{"compound": "C28H30O2S2", "space_group": "P-1", "system": "at 2 GPa", "method": "r2SCAN+rVV10", "theoretical direct band gap [eV]": 0.814}
{"compound": "ZnCdS₄", "space_group": "P2₁/c, monoclinic", "method": "SevenNet-l3i5 (machine-learned potential)", "min. optical phonon freq. at Γ (imag. as negative) [cm-1]": 49.12}
{"compound": "BaBiN3", "space_group": "Pm-3m", "system": "on the lattice of BaBiO3", "method": "r2SCAN", "bulk modulus B [GPa]": 100}
{"compound": "C₅H₇N₁₁O₆", "space_group": "P1̄, triclinic", "system": "at a pressure of 1 GPa", "method": "vdW-DF-cx", "theoretical direct band gap [eV]": 1.753}
{"compound": "BaCu₃InS₄", "space_group": "Ama2, orthorhombic", "method": "PBEsol", "theoretical E_gap [eV]": 0.82, "experimental value": "band gap = 2.02 eV (UV-vis diffuse reflectance)"}
{"compound": "Sb₂Ga₃As₅", "space_group": "Imm2, orthorhombic", "method": "SG4", "directionally averaged hole effective mass (harmonic mean) [mₑ]": 0.257}
{"compound": "Mn3Al2B2", "space_group": "Cmmm", "system": "no spin", "method": "RPA@PBEsol", "remark": "doubtful: it includes the strain energy of another functional's geometry", "energy referenced to the solution from a ferromagnetic initial guess [meV per Mn atom]": 44.03}
{"compound": "Rb₃VSeTe₃", "space_group": "R3m, rhombohedral", "method": "PET-OMat-S (machine-learned potential)", "min. optical phonon freq. at Γ (imag. as negative) [cm-1]": 33.99}
{"compound": "AgCu4Mg3Zn", "space_group": "Fmm2", "method": "MS1", "remark": "doubtful: it includes the strain energy of another functional's geometry", "E_f [eV/atom]": -0.07}
{"compound": "TaIrCuIn", "space_group": "F-43m", "method": "optPBE-vdW", "volume [A^3/atom]": 16.4}
{"compound": "YAl₂Ga₆", "space_group": "P6/mmm, hexagonal", "method": "r2SCAN", "E_f [eV/atom]": -0.07}
{"compound": "Ba4AgAuO6", "space_group": "Cmcm", "system": "at 20 GPa", "method": "r2SCAN", "electron effective mass [mₑ]": 0.97}
{"compound": "Ru₂PtAl₄", "space_group": "R3̄m, rhombohedral", "method": "LAK", "volume [A^3/atom]": 15.1}
{"compound": "Sr₃Li₂Fe₂O₅Se₂", "space_group": "I4/mmm, tetragonal", "method": "PET-OMat-S (machine-learned potential)", "volume [A^3/atom]": 15.9}
{"compound": "Ti₃MoC₃N", "space_group": "R3m, rhombohedral", "method": "r2SCAN", "E_f [eV/atom]": -1.05}
{"compound": "Cs₃MoO₃H₃", "space_group": "R3, rhombohedral", "method": "HSE06", "volume [A^3/atom]": 20.7}